* low cristobalite (SiO$_2$): BKS (force field) volume 13.2 Å³/atom [observed: volume = 14.27 Å³/atom (diffraction)]
* ordered Sn$_{0.25}$Si$_{0.25}$Ge$_{0.5}$ (#156), at a (0001) biaxial strain of +2%: LDA lattice constant a 4.146 Å, lattice constant c 6.703 Å